DFT results

BeS (space group P-3m1, #164), -2% (0001) biaxial strain / SevenNet-0+D3(BJ) (machine-learned potential) (remark: without LO-TO splitting) / highest Γ-point phonon frequency 583 1/cm
TaPtCuAl (space group F-43m, #216) / DFT-PBEsol (remark: without LO-TO splitting) / highest Γ-point phonon frequency 257 1/cm
YAlP2 (space group P3m1, #156) / MACE-MPA-0 (machine-learned potential) (remark: without LO-TO splitting) / highest Γ-point phonon frequency 365 1/cm
LaMn2AlGaSi (space group P4mm, #99) / DFT-r2SCAN (remark: doubtful: it relaxed to a cell whose proportions differ from the given one's by over 8%; without LO-TO splitting) / highest Γ-point phonon frequency 511 1/cm
SrO2 (space group Immm) / DFT-PBEsol (remark: without LO-TO splitting) / highest Γ-point phonon frequency 893 1/cm [measured: SrO2 (I4/mmm): highest zone-centre phonon 865 cm⁻¹ (powder, Raman)]
CuC2N3 (space group Cmcm, #63), +2% (001) biaxial strain / HSE06+D3 (remark: without LO-TO splitting) / highest Γ-point phonon frequency 2491 1/cm [measured: unstrained CuC2N3 (Cmcm): highest zone-centre phonon 2294 cm⁻¹ (powder, Raman and infrared spectroscopy)]
BaBeGeO4 (space group Cm) / MACE-MPA-0 (machine-learned potential) (remark: without LO-TO splitting) / highest Γ-point phonon frequency 825 1/cm
KNa2Au3SbAs (space group R3m, #160) / PET-OMat-S+D3(BJ) (machine-learned potential) (remark: without LO-TO splitting) / highest Γ-point phonon frequency 223 1/cm
SnTaGe2 (space group P3m1, #156) / PET-OMat-S (machine-learned potential) (remark: without LO-TO splitting) / highest Γ-point phonon frequency 274 1/cm
CrMn2Ni (space group Fm-3m, #225), +2.4% (001) biaxial strain / optPBE-vdW (remark: doubtful; without LO-TO splitting) / highest Γ-point phonon frequency 246 1/cm
ordered SnS0.25Se0.75 (space group R-3m, #166), uniaxially strained by -2.4% along [1-100] / DFT-PBEsol (remark: without LO-TO splitting) / highest Γ-point phonon frequency 203 1/cm
Cd4Al3GaAs4O4 (space group P1, #1) / DFT-r2SCAN (remark: without LO-TO splitting) / highest Γ-point phonon frequency 680 1/cm
CsAgI2 (space group P4/nmm), on the lattice of CsAgBr2 / DFT-PBEsol (remark: without LO-TO splitting) / highest Γ-point phonon frequency 173 1/cm
KTlI2 (space group R3m, #160), +4.5% [11-20] uniaxial strain, lateral dimensions fixed / DFT-HSE06 (remark: without LO-TO splitting) / highest Γ-point phonon frequency 95 1/cm
Pd2CuSn2 (space group P-3m1) / PET-OMat-S (machine-learned potential) (remark: without LO-TO splitting) / highest Γ-point phonon frequency 173 1/cm
Nb7Ir (space group I4/mmm), on the lattice of V7Ir / DFT-r2SCAN (remark: without LO-TO splitting) / highest Γ-point phonon frequency 360 1/cm
InGa5As6 (space group P31m, #157), uniaxially strained by +3% along [11-20] / DFT-r2SCAN (remark: without LO-TO splitting) / highest Γ-point phonon frequency 263 1/cm
HfAu5Al4 (space group P4/mmm, #123) / DFT-PBEsol (remark: without LO-TO splitting) / highest Γ-point phonon frequency 285 1/cm
InAl3N3As (space group Pm), at 8 GPa / DFT-HSE06 (remark: without LO-TO splitting) / highest Γ-point phonon frequency 765 1/cm
NaAg3HfSe4 (space group P-43m, #215) / DFT (LDA) (remark: without LO-TO splitting) / highest Γ-point phonon frequency 251 1/cm
beta-GaSe, +1% (10-10) biaxial strain / r2SCAN+D3(BJ) (remark: without LO-TO splitting) / highest Γ-point phonon frequency 308 1/cm [measured: unstrained GaSe (hexagonal layered (beta), P63/mmc): highest zone-centre phonon 306.4 cm⁻¹ (single crystal, Raman scattering)]
Cu2NiSiO4 (space group P2/m, #10), uniaxially strained by -1.6% along [001] / DFT-HSE06 (remark: without LO-TO splitting) / highest Γ-point phonon frequency 820 1/cm
Hf2TiPt9 (space group P-3m1, #164), -0.75% (0001) biaxial strain / DFT-PBEsol (remark: without LO-TO splitting) / highest Γ-point phonon frequency 205 1/cm
KNaLiVTe4 (space group I-4) / DFT-r2SCAN (remark: without LO-TO splitting) / highest Γ-point phonon frequency 308 1/cm